| Crystal | Symmetry | Case | Method | Result | experiment |
|---|---|---|---|---|---|
| ThGeP2N6 | P1 | - | r2SCAN | mean atomic volume 11.5 Å³/atom | - |
| Ga6ZnMg | Fm-3m, no. 225 | - | r2SCAN | formation enthalpy 0.05 eV atom⁻¹ | - |
| ScKS2 | R-3m, no. 166 | - | r2SCAN, of the electrons alone, at long wavelengths | refractive index n 2.260; linear birefringence 0.365 | - |
| Y2LiNaF8 | Cmcm, no. 63 | - | r2SCAN, of the electrons alone, at long wavelengths | linear birefringence 0.002; refractive index n 1.488 | - |
| LuZn2Al | Fm-3m | - | PBE | magnetic moment 0.00 μB per atom | - |
| CdCs6C48 | Cmmm, no. 65 | - | PBEsol | formation enthalpy -0.05 eV atom⁻¹ | - |
| Al16Ir7Li6 | Fm-3m, no. 225 | - | r2SCAN | redness minus yellowness (a* − b*) -20 | - |
| Sn3Sr5TeBr14 | Imm2, no. 44 | - | r2SCAN | calculated band gap 2.19 eV | - |
| ScCuS2 | P3m1, no. 156 | - | r2SCAN+D4 | m_e* 0.84 mₑ | - |
| L12 TiPt3 | Pm-3m | - | r2SCAN | magnetic moment 0.00 μB per atom | - |
| ZnICl | P3_1, no. 144 | - | r2SCAN, of the electrons alone, at long wavelengths | linear birefringence 0.035; refractive index n 1.894 | - |
| BiCa2 | I4/mmm, no. 139 | - | r2SCAN+rVV10 | mean atomic volume 32.6 Å³/atom | volume 30.71 Å³/atom (diffraction) |
| RhTcLi4Si2 | P-4m2, no. 115 | - | r2SCAN | crystallographic density D_x 4.45 g cm⁻³; cohesion energy 3.89 eV atom⁻¹; electronic DOS g(E_F) 0.237 per eV per atom | - |
| CdSrGeSe4 | Ama2, no. 40 | - | r2SCAN+rVV10 | calculated minimum vertical gap between the valence and conduction bands 1.79 eV | band gap 1.9 eV (orthorhombic) |
| CdMgCa2 | P4/mmm, no. 123 | compare: mixture | LDA | volume in the local-density approximation 26.72 Å³/atom; formation energy in the local density approximation -0.246 eV atom⁻¹ | - |
| Sc2CBr2 | P-3m1, no. 164 | - | r2SCAN | m_e* 0.59 mₑ | - |
| VAlO2F4 | Pc, no. 7 | - | r2SCAN+rVV10 | mean atomic volume 11.0 Å³/atom | - |
| beta-GaS | - | - | r2SCAN+D4, averaged at 300 K | avg. m_h* 0.55 mₑ | - |
| Y6C3I7 | Cm | - | PBE, from the Fermi surface | average Drude plasma frequency 1.12 eV | - |
| TlTaBr5Cl3 | P-1 | - | HSE06 | calculated band gap 2.65 eV | - |
| CsSnBr3 | Imma | - | r2SCAN+rVV10 | magnetic moment 0.00 μB per atom | - |
| NbO2 | P6_3/mmc, no. 194 | - | r2SCAN | mean atomic volume 12.7 Å³/atom | NbO2 (I41/a): volume 11.72 Å³/atom (diffraction) |
| ReAlO2F4 | P4/mmm, no. 123 | - | r2SCAN+rVV10, from the optical spectrum | Drude plasma frequency 4.62 eV | - |
| GeP2 | Pmc2_1, no. 26 | - | r2SCAN | formation enthalpy -0.01 eV atom⁻¹ | - |